DFT (r2SCAN) gives RhVO4 (rhodium vanadate) [Pnc2] a B/G ratio of 2.46, a v_l of 7.48 km/s, a speed of sound (transverse waves) of 3.84 km/s, an average sound velocity of 4.30 km/s, a θ_Debye of 593 K and a glass limit of κ_lat of 1.8 W/mK.
DFT (r2SCAN) predicts that CsSc(CO3)2 [C2/c] has an enthalpy of formation of -2.2 eV/atom.
DFT (r2SCAN) gives Ni2Sn3 [P63/mmc] a bulk modulus of 107 GPa.
DFT (r2SCAN) predicts that Ba2La2Si4O13 [P-1] has a hole eff. mass (11° from [101]) of 13 m₀, a hole eff. mass (27° from [10−1]) of 20 m₀ and a hole mass 18° off the (010) normal of 40 m₀.
DFT (r2SCAN) gives Li8HgGa2 [R-3m] a width of the hyperbolic frequency range of 0.00 eV and an average imaginary part of the interband relative permittivity (800–2500 nm) of 30.
r2SCAN+rVV10 gives AsO2 (arsenic dioxide) [P-1] an average Bader volume of As of 11.6 Å3 and an average Bader volume of O of 13.9 Å3.
DFT (r2SCAN) predicts that KNaCeF6 [P-3] has an occupation n_3p per K atom of 6.0, a centre of gravity of the occupied K 3p states with respect to the top of the valence band of -8.86 eV, an occupation n_5d per Ce atom of 1.2, a centre of gravity of the occupied Ce 5d states with respect to the top of the valence band of -2.20 eV, an occupation n_4f per Ce atom of 0.7 and a centre of gravity of the occupied Ce 4f states with respect to the top of the valence band of -1.15 eV.
DFT (r2SCAN) predicts that ScHf3N4 [Pm-3m] has a reflectivity for light of wavelength 450 nm of 78 %, a reflectivity for light of wavelength 550 nm of 93 %, a reflectivity for light of wavelength 633 nm of 95 % and a reflectivity for light of wavelength 650 nm of 95 %.
hybrid DFT (HSE06) predicts that EuLuS2 [R-3m] has a theoretical band gap E_g of 0.0 eV.
DFT (r2SCAN) predicts that MnCoNi4 [Pmmm] has an elastic stiffness constant C11 of 353 GPa, an elastic stiffness constant C12 of 159 GPa, an elastic stiffness constant C13 of 55.0 GPa, an elastic stiffness constant C22 of 266 GPa, an elastic stiffness constant C23 of 168 GPa and an elastic stiffness constant C33 of 332 GPa.
DFT (r2SCAN) gives Yb3Ni7B2 [P63/mmc] an enthalpy of formation of -0.4 eV/atom.
r2SCAN+rVV10 predicts that Na2SrCl4 [Cmcm] has an electron effective mass for density of states calculations of 0.76 m₀, an effective density of states for electrons at room temperature of 1.7e+19 cm⁻³, a CB1–CB2 separation of 0.17 eV, an effective hole mass of 2.6 m₀, a m_h* (DOS) of 2.8 m₀ and a valence-band effective DOS at room temperature of 1.2e+20 cm⁻³.
DFT (r2SCAN) predicts that Ba2Cu6P3 [P-62m] has a real part ε_1 of the complex permittivity for 633 nm light of 8.1 and an ε_2 at 633 nm of 13.
DFT (r2SCAN) gives MnTiVSe4 [Cm] a bulk modulus of 60 GPa.
DFT (r2SCAN) predicts that Sc2Os5B4 [Pbam] has a mean net atomic charge of Sc from Bader analysis of 1.60 e, a mean net atomic charge of Os from Bader analysis of -0.43 e and a mean net atomic charge of B from Bader analysis of -0.27 e.
DFT (r2SCAN) gives HfZrRuRh [F-43m] a Hf 5d contribution to N(E_F) in states per eV per Hf atom of 0.58, a Zr 4d contribution to N(E_F) in states per eV per Zr atom of 0.68, a Ru 4d contribution to N(E_F) in states per eV per Ru atom of 0.57 and a Rh 4d contribution to N(E_F) in states per eV per Rh atom of 0.92.
r2SCAN+rVV10 gives PbO [Cmcm] a mean atomic volume of 19 Å³ per atom. In experiments on PbO (P4/nmm), the volume is 19.65 Å³/atom (30 K, diffraction).
r2SCAN+U gives MnZrF6 [R-3] an average manganese spin moment with its induced spin polarisation included of 5 Bohr magnetons.
r2SCAN+rVV10 shifted to the HSE06 gap predicts that Rb3Ho3HfS8 [R-3m] has a RI at 589 nm (polarization ⊥ c) of 2.36 and a n_c(589 nm) of 2.19.
r2SCAN + spin-orbit coupling predicts that SnSbSe [R-3m] has a spin-splitting energy ΔE (VB) of 0.00 meV, a linear-in-k valence-band spin-splitting parameter of 0.00 eV Å, a spin splitting Δ_CB of 0.00 meV and a conduction-band spin-splitting coefficient α of 0.00 eV Å.
DFT (r2SCAN) gives Ba4YCu3O9 [Pm-3n] a magnetization M of 0.0 μB/atom.
DFT (r2SCAN) gives ErMo2SbO9 [C2/c] an enthalpy of formation of -2.4 eV/atom.
DFT (r2SCAN) predicts that PaPSe [I4/mmm] has an average Bader volume of Pa of 19.2 Å3, an average Bader volume of P of 18.9 Å3 and an average Bader volume of Se of 25.8 Å3.
r2SCAN shifted to the HSE06 gap predicts that MnIn2Zr2S6 [C2/m] has a refractive index in the long-wavelength limit of 2.99, a high-frequency dielectric constant of 8.93, a refractive index n (λ = 589 nm) of 3.90, a Δn (long-wavelength limit) of 0.186, a refractive-index anisotropy at 589 nm of 0.578 and a photon energy at which the direct absorption coefficient reaches 1 μm⁻¹ of 1.83 eV.